Simulation summary

When Mn$_6$TiO$_8$ [Fm$\bar{3}$m] is calculated with DFT (r2SCAN), the volume is 11.3 Å3/atom. When BeB$_4$ON$_4$ [R3m] is calculated with HSEsol, the volume is 5.9 Å3/atom. When vulcanite copper monotelluride [Pmmn] is calculated with r2SCAN+rVV10, the volume is 22.7 Å3/atom. Experiment gives it a volume of 22.45 Å³/atom (diffraction). When BeGeAs$_2$ [Pna2$_1$] is calculated with r2SCAN+rVV10, the volume is 19.6 Å3/atom. We ran DFT (r2SCAN) on La$_2$O [P4/mmm] and found that its volume is 23.1 Å3/atom. When palmierite-type strontium orthovanadate is calculated with HSEsol, the volume is 13.6 Å3/atom. Measurements on it find a volume of 14.10 Å³/atom (diffraction). When ZnAlNS [Pca2$_1$] is calculated with DFT (r2SCAN), the volume is 14.3 Å3/atom. When Na$_2$BaBi$_3$TcO$_{13}$ [P$\bar{3}$] is calculated with vdW-DF-cx, the volume is 16.1 Å3/atom. When NaCaGd₂AlTiO₈ [P4̄2₁m] is calculated with DFT (r2SCAN), the volume is 12.1 Å3/atom. We ran optB86b-vdW on PaON [Pnma] and found that its volume is 13.1 Å3/atom. We ran DFT (r2SCAN) on Ru2B [P-3m1] and found that its volume is 11.5 Å3/atom. When Pt7Au3Se20 [P2/m] is calculated with r2SCAN+rVV10, the volume is 20.8 Å3/atom. We ran DFT (r2SCAN) on B2 ScAl and found that its volume is 19.1 Å3/atom. We ran r2SCAN+rVV10 on sodium bismuth sulfide [Fdd2] and found that its volume is 23.5 Å3/atom. We ran r2SCAN+U on NiCoSiO$_4$ [Imma] and found that its volume is 9.5 Å3/atom. We ran r2SCAN+rVV10 on Ag$_2$PbAl$_2$Sn$_3$S$_8$ [P2$_1$] and found that its volume is 23.6 Å3/atom. We ran DFT (r2SCAN) on Ir$_2$AgP$_2$Cl [P4/nmm] and found that its volume is 19.9 Å3/atom. When lead iodide [P6$_3$/mmc] is calculated with HSE06+D3, the volume is 39.8 Å3/atom. Experiment gives PbI2 (R-3m) a volume of 41.84 Å³/atom (diffraction). When Pb4SeS3 [Pm-3m] is calculated with r2SCAN+rVV10, the volume is 26.9 Å3/atom. When AgTiP$_2$S$_6$ [C2] is calculated with r2SCAN+rVV10, the volume is 21.0 Å3/atom. When Tm$_2$Rh$_3$Ge$_5$ [C2/c] is calculated with DFT (r2SCAN), the volume is 17.4 Å3/atom. When Ta$_4$Ni$_2$Pt$_3$ [Cmmm] is calculated with DFT (r2SCAN), the volume is 15.0 Å3/atom. We ran DFT (r2SCAN) on AgCu3Ti4O12 [Im-3] and found that its volume is 10.0 Å3/atom. We ran DFT (r2SCAN) on V$_4$Au$_2$C$_3$ [R$\bar{3}$m] and found that its volume is 11.4 Å3/atom. We ran DFT (r2SCAN) on Na$_2$Sb$_2$HTe$_2$O$_{12}$F [Imm2] and found that its volume is 13.1 Å3/atom. We ran DFT (r2SCAN) on ZnTa$_{27}$WSi$_8$N$_{40}$ [P$\bar{6}$m2] and found that its volume is 11.0 Å3/atom. We ran r2SCAN+rVV10 on Be13Se15 [Cm] and found that its volume is 18.0 Å3/atom. We ran r2SCAN+U on copper(I) perrhenate [Fd$\bar{3}$m] and found that its volume is 13.7 Å3/atom. We ran DFT (r2SCAN) on NaYRu$_3$Si$_3$ [P4/nmm] and found that its volume is 17.5 Å3/atom. We ran DFT (r2SCAN) on ScCuSb [R3m] and found that its volume is 20.0 Å3/atom. When SnSeS [F$\bar{4}$3m] is calculated with r2SCAN+rVV10, the volume is 24.9 Å3/atom. When RbBiO3 [C2/m] is calculated with r2SCAN+rVV10, the volume is 19.4 Å3/atom.